Calculated properties

DFT (r2SCAN) run on PdMoLi4Si2 [No. 160] finished: density = 4.31 g/cm³, cohesive energy = 3.49 eV/atom, states at Fermi level = 0.453 per eV per atom
DFT (r2SCAN) run on β-thorium disilicide finished: formation energy = -0.63 eV per atom [experiment: formation enthalpy -174.1 kJ/mol, or -0.6015 eV/atom (hexagonal, 298 K)]
DFT-PBEsol run on CaTiO3 (calcium titanium oxide) [No. 161] finished: density = 4.03 g/cm³ [experiment: CaTiO3 (perovskite, Pnma): density 4 g/cm³ (specific gravity)]
DFT (r2SCAN) run on Rb3I2 [No. 166] finished: width of the clear window above the lowest plasmon = 4.19 eV, width of the hyperbolic range of photon energy = 0.94 eV, chroma C* = 40, lightness L* = 40, redness a* = 18, yellowness b* = 36
r2SCAN+rVV10 run on LuRh3B [Pm-3m] finished: width of the hyperbolic range of photon energy = 0.00 eV, chroma C* = 8, lightness L* = 78, redness a* = 3, yellowness b* = -8, least plasma energy over polarisations = 3.65 eV
r2SCAN+rVV10 run on In5Sb [P6/mmm] finished: volume = 26.6 Å³ per atom
r2SCAN+rVV10 run on WTa3BC3 [No. 63] finished: net magnetic moment = 0.00 μB per atom
r2SCAN, from the optical spectrum run on CaMgHg [Pnma] finished: plasma energy of the free electrons = 4.24 eV
a learned potential, harmonic, on a structure that the potential relaxed and DFT didn't run on Pb13Rh2Ni2Y3 [No. 208], element: Y finished: lowest optical phonon at Γ (negative if imaginary) by a learned potential = -17 cm⁻¹, highest phonon at Γ without the LO shift by a learned potential = 182 cm⁻¹, lowest phonon among the waves that double the cell (negative if imaginary) by a learned potential = -14 cm⁻¹, most imaginary phonon (negative, or 0 if there is none) by a learned potential = -17 cm⁻¹, top of the phonon spectrum by a learned potential = 182 cm⁻¹
r2SCAN, of the electrons alone run on VCuRb2S4 [No. 70] finished: birefringence = 0.480, refractive index = 2.130
r2SCAN+rVV10 run on Ba2IO6H3 [No. 157] finished: static dielectric constant = 13.3
hybrid DFT (HSE06) run on HgKSb [No. 194] finished: calculated band gap = 0.00 eV [experiment: band gap 0.2 eV (roughly, an indirect gap, at 10 K, by angle-resolved photoemission, on a single crystal)]